Within r2SCAN+rVV10, trigonal lithium strontium sulfide Li<sub>2</sub>SrS<sub>2</sub> (P-3m1) is found to have a mean atomic volume of 20.2 Å³ per atom. tetragonal sodium copper selenide NaCuSe (P4/nmm) was studied in optB86b-vdW, where its mean atomic volume equals 18.8 Å³ per atom. Measurements on it find a volume of 19.11 Å³/atom (diffraction). Within r2SCAN+rVV10, cubic cesium lead sulfide Cs<sub>2</sub>Pb<sub>2</sub>S<sub>3</sub> (I2<sub>1</sub>3) is found to have a net magnetization of 0.00 Bohr magnetons per atom. RbLiMgS2 (I-4m2) was studied in PBE, where its net magnetization equals 0.00 Bohr magnetons per atom. CaCu5-type Co<sub>5</sub>Y was studied in r²SCAN, where its ferromagnetic stabilization energy at fixed geometry equals 97.7 meV per magnetic atom, its shift in FM stabilisation energy relative to antiparallel order for each 1% of volume expansion equals -2.41 meV per magnetic atom, its (V_↑↑ − V_↑↓)/V_↑↓ equals -1.57 % and its ferromagnetic moment size normalised to that in the antiparallel configuration equals 1.07. Within r²SCAN, orthorhombic titanium germanide TiGe<sub>3</sub> (Cmcm) is found to have a formation energy of -0.18 eV atom⁻¹. Ca2RuO3Cl (Cmcm) was studied in r2SCAN+rVV10, where its net magnetization equals 0.00 Bohr magnetons per atom. orthorhombic molybdenum iridium boride Mo<sub>2</sub>IrB<sub>6</sub> (Cmcm) was studied in r²SCAN, where its formation energy equals -0.37 eV atom⁻¹. orthorhombic manganese nickel nitride MnNi<sub>2</sub>N (Pbcm) was studied in r2SCAN+rVV10, where its maximum local magnetic moment equals 3.18 μ_B, its volume magnetization μ<sub>0M</sub> equals 0.36 T, its absolute spin polarisation at the Fermi level equals 41 % and its energy of the lowest non-ferromagnetic order relative to the ferromagnetic state equals -23 meV per magnetic atom. hexagonal NaTiO<sub>4</sub>B (P-6c2) (compare: mixture) was studied in LDA against the same mixture, where its LDA energy relative to the mixture of competing phases equals 85 meV/atom. orthorhombic NaCl·H<sub>2</sub>O (Pmma) was studied in r2SCAN+rVV10, where its mean atomic volume equals 13.7 Å³ per atom. Within r2SCAN+U, K3Cr4F12 (R-3) is found to have a maximum local magnetic moment of 3.10 μ_B, a volume magnetization μ<sub>0M</sub> of 0.64 T and an energy of the lowest non-ferromagnetic order relative to the ferromagnetic state of 11 meV per magnetic atom. Within r2SCAN+rVV10, Cs2BaSnTe4 (I-4) is found to have a calculated smallest direct band-gap energy E<sub>g</sub>,dir of 1.42 eV. Within PBE, cubic ThPb intermetallic (P2<sub>1</sub>3) is found to have a density ρ of 11.55 g/cc, a decomposition energy (negative if stable) of 176 meV/atom, a crystal binding energy relative to isolated atoms of 4.78 eV atom⁻¹ and a DOS at the Fermi level of 1.07 per eV per atom. When ThPb (tetragonal, related to α-ThSi2, I41/amd) is measured, the density is 12.51 g/cm³ (X-ray density, X-ray powder diffraction). CsTaTe3 (Cmc2_1) was studied in r²SCAN, where its mean atomic volume equals 37.3 Å³ per atom. Within PBE, rhombohedral Ti<sub>4</sub>MoAl<sub>3</sub> intermetallic (R-3m) is found to have a formation energy of -0.34 eV atom⁻¹.